Computed values

chalcopyrite CdGeAs2 (at 0.5 GPa) was studied in PBEsol, where its volume equals 24.9 Å³ per atom.
tetragonal RuGe2 (I4/mcm) was studied in vdW-DF-cx, where its volume equals 15.6 Å³ per atom.
Ge (P43212) (-0.5% biaxial strain in the (001) plane) was studied in GFN1-xTB (tight binding), where its volume equals 22.2 Å³ per atom. Experiment gives unstrained Ge (P43212) a volume of 20.45 Å³/atom (diffraction).
Within PBEsol, cubic Ga4Ir3Ni (Im-3m) is found to have a volume of 13.5 Å³ per atom.
Within PET-OMAD-S+D3(BJ) (machine-learned potential), orthorhombic C4H6S2 (Fdd2) is found to have a volume of 11.4 Å³ per atom.
trigonal Al3Co4Nb2 (P-3m1) was studied in r²SCAN, where its volume equals 13.4 Å³ per atom.
Within PBEsol, tetragonal TiZr3O8 (I-42m) ((001) biaxial strain, ε = +1.6%) is found to have a volume of 11.2 Å³ per atom.
Within PBEsol, hexagonal AlTi5 (P-62m) is found to have a volume of 16.4 Å³ per atom.
monoclinic Sn2Pb2SeTe3 (C2/m) was studied in PBEsol, where its volume equals 30.9 Å³ per atom.
triclinic PdZrHfS6 (P1) ((010) biaxial strain, ε = -2%) was studied in r2SCAN+D3(BJ), where its volume equals 20.4 Å³ per atom.
triclinic Hg2CdMgSe4 (P-1) ((010) biaxial strain, ε = -1.2%) was studied in r²SCAN, where its volume equals 26.5 Å³ per atom.
monoclinic GaAlSe2 (Cm) was studied in PET-OMAD-S+D3(BJ) (machine-learned potential), where its volume equals 23.1 Å³ per atom.
Within BEEF-vdW, hexagonal HoTeH (P-6m2) (remark: not the ground state) is found to have a volume of 20.4 Å³ per atom.
Within PBEsol, monoclinic Ti2CN (C2/m) (ε_[100] = +1.5%, uniaxial) is found to have a volume of 9.7 Å³ per atom.
Within rVV10, C46H44N6S2 (P-1) is found to have a volume of 9.5 Å³ per atom.
Within r²SCAN, Lu3ScSb4 (Pm-3m) (-3% uniaxial strain along [111]) is found to have a volume of 27.2 Å³ per atom.